Simulation summary

[N12-SX] chalcopyrite CuInS₂: volume = 21.3 Å^3/atom [expt.: volume 21.22 Å³/atom (diffraction)]
[HSEsol] ZrSi₃CGe₃ (Pmm2): volume = 19.2 Å^3/atom
[r2SCAN] In3AlP4 (Pm): volume = 24.3 Å^3/atom
[r²SCAN+rVV10] LuLaO2 (R-3m): volume = 14.8 Å^3/atom
[PET-OMAD-S (machine-learned potential)] Al₃Ga₂PAs₄ (Imm2), at 2 GPa: volume = 21.7 Å^3/atom
[LDA] SrNi2Si2N (I4/mmm), +1% uniaxial strain along [100]: volume = 14.0 Å^3/atom
[PBEsol] Nb2GeC MAX phase (P63/mmc): volume = 14.1 Å^3/atom
[HSE06+D3] InGa₃Te₃S (P3m1), +2% biaxial strain in the (0001) plane: volume = 30.8 Å^3/atom